HSE06 gives ordered ZnSe0.5Te0.5 (P3m1) (at 1 GPa) a calculated band gap of 1.49 eV. Measurements on ZnSe0.5Te0.5 (alloy, F-43m) at ambient pressure find a band gap of 2.3 eV. HSE06 gives Cs2CaCl2I2 (I4/mmm) (+3% uniaxial strain along [100], other dimensions held) a calculated band gap of 5.31 eV. HISS gives LiIBr2 (P63/mmc) a calculated band gap of 2.31 eV. HISS gives cubic zinc sulfide (+1% uniaxial strain along [001]) a calculated band gap of 3.89 eV. As measured, unstrained ZnS (sphalerite, F-43m) has a band gap of 3.6 eV (at Γ). HSE06 gives Mg2SiGeBi4 (I-4) (on the lattice of Mg2SiGeSb4) a calculated band gap of 0.29 eV. r²SCAN gives Rb2CaMgF6 (Fm-3m) (at 1.5 GPa) a calculated band gap of 8.11 eV. sX-LDA gives lead diselenide (I4/mcm) (+0.75% uniaxial strain along [100]) a calculated band gap of 0.00 eV. r²SCAN predicts that Ti4PAsBiSb (P2/m) has a calculated band gap of 0.00 eV. HSE06 gives ZrMo2NbN4 (P4/mmm) a calculated band gap of 0.00 eV. HSE06 predicts that K3Ag3As2 (R-3m) has a calculated band gap of 1.75 eV. WC gives Cs2Mg2CuAgSe4 (C2/m) a calculated band gap of 2.24 eV. HISS predicts that ordered PbSe0.5Te0.5 (P4/nmm) (+0.8% biaxial strain in the (001) plane) has a calculated band gap of 0.94 eV. Experiment gives unstrained PbSe0.5Te0.5 (alloy, Fm-3m) a band gap of 0.3 eV (300 K, optical gap). HISS+SOC gives TaWSe3S (Pm) a calculated band gap of 0.00 eV. HSE06 predicts that Au5Al (P-62m) has a calculated band gap of 0.00 eV. HSE06 gives wurtzite gallium phosphide (+1.5% biaxial strain in the (10-10) plane) a calculated band gap of 2.00 eV. Experiment gives GaP (wurtzite, P63mc) a band gap of 2.13 eV (nanostructure, 4 K). HISS predicts that TiSb2O6F2 (P-3) has a calculated band gap of 5.48 eV. sX-LDA gives Cs2NaAsBr6 (Fm-3m) (on the lattice of Cs2NaInBr6) a calculated band gap of 2.87 eV. GGA-PBEsol predicts that CsRbMg2Sb2 (P4mm) has a calculated band gap of 0.90 eV. HSE06 predicts that α-tin selenide (Pnma) has a calculated band gap of 1.08 eV. In the lab, it shows a band gap of 0.8 eV (orthorhombic layered (GeS type), single crystal, 300 K, optical reflectance). HSEsol predicts that Ge2Si3 (R3m) has a calculated band gap of 0.98 eV. HISS gives Cs2Rb2Au2HCl (P2/m) a calculated band gap of 2.86 eV. mBEEF gives CaY4Se7 (Cm) a calculated band gap of 1.31 eV. GGA-PBEsol predicts that FeAl (Imma) (+2% biaxial strain in the (001) plane) has a calculated band gap of 0.00 eV. In experiments on unstrained FeAl (Pm-3m), the band gap is 0 eV (metallic, no gap). HSE06 predicts that niobium tetrafluoride (I4/mmm) (+2% uniaxial strain along [100]) has a calculated band gap of 0.00 eV.